First-principles data

Compound & Symmetry & Case & experimental value & Functional & Remark & Calculated band gap [eV] \\
\hline
Ba2TlSbO6 & Fm-3m & -4.5% (001) biaxial strain & - & DFT-HSE06 & - & 1.62 \\
NaAg2AlF6 & Fm-3m & under 4.5 GPa pressure & - & DFT-r2SCAN & - & 2.74 \\
Ir2Ni & Fmmm & - & - & DFT-HSE06 & - & 0.00 \\
zincblende magnesium selenide & F-43m & -1.5% (001) biaxial strain & unstrained MgSe (zincblende, F-43m): band gap 4.0 eV & DSH & - & 4.51 \\
Si2HCl5 & P21/c & - & - & HSE06+D3 & - & 6.14 \\
ordered CuIn0.5Ga0.5S2 & I-42m & - & - & HSEsol & - & 1.36 \\
TiNb3CN3 & R3m & -1.5% biaxial strain in the (10-10) plane & - & MVS & - & 0.00 \\
BaIrPtO6 & P312 & -0.5% (0001) biaxial strain & - & DFT-HSE06 & - & 1.05 \\
LiScSe2 & P3m1 & - & - & TASK & - & 2.31 \\
Ru6Cu2IrCo6 & Cm & uniaxially strained by -0.8% along [001] & - & DFT-PBEsol & not the ground state & 0.00 \\
Mg4HfSiO8 & P3m1 & - & - & DFT-HSE06 & - & 5.97 \\
GeSn6C & Amm2 & - & - & SCAN & - & 0.00 \\
calcium metaniobate & P4/mmm & - & - & DFT-HSE06 & - & 2.85 \\
Ba3W2O9 & R-3m & - & - & evGW@r²SCAN & - & 4.96 \\
IrCuS4 & Cmmm & - & - & PBEsol+DMFT & - & 0.00 \\
gamma-nickel & - & - & band gap 0 eV (a metal, no gap) & WC & - & 0.00 \\
rocksalt cadmium sulfide & Fm-3m & +2.4% (111) biaxial strain & unstrained CdS (wurtzite, zincblende): band gap 2.42 eV (300 K, direct) & TPSS & - & 0.43 \\
MgCeNi2P2 & P-3m1 & - & - & DFT (LDA) & - & 0.00 \\
carbon tetrafluoride & Cmc21 & under 3 GPa pressure & - & r²SCANh & - & 11.91 \\
RhNiSi3Ge & P21/m & - & - & DFT-HSE06 & - & 0.00 \\
Hf4CrC2N3 & I4mm & in the Ti4CrC2N3 lattice & - & DFT-HSE06 & - & 0.00 \\
SnZrSSe3 & P21/m & - & - & HSE12 & - & 1.54 \\
LiCd2GaS4 & I-4 & +4.5% (001) biaxial strain & - & DFT-HSE06 & - & 2.65 \\
Hf3Pt2S7Se3 & P3m1 & - & - & r²SCAN0 & - & 1.67 \\
La2YBiTe2 & Imm2 & uniaxially strained by +2.4% along [001] & - & HSE12 & - & 0.00 \\
Sr3As2O8 & R-3m & - & - & mBJ & - & 6.21 \\
Ru2Ge & P-62m & - & - & DFT-PBEsol & - & 0.00 \\
Bi2GeTe4 & I-4m2 & - & Bi2GeTe4 (alloy, R-3m): band gap 0.18 eV (10 K, photon-energy-dependent ARPES) & AM05 & - & 0.00 \\
Co2Cu5Ni5 & C2/m & +1.5% biaxial strain parallel to (001), zero out-of-plane strain & - & DFT-PBEsol & - & 0.00 \\
SbGa3N2P2 & P3m1 & - & - & DFT-HSE06 & - & 0.00 \\
La2Co4SiGeN2 & Amm2 & no spin & - & DFT-PBEsol & - & 0.00 \\
Ag2CuSiTe4 & I-42m & - & - & MS2 & - & 0.00 \\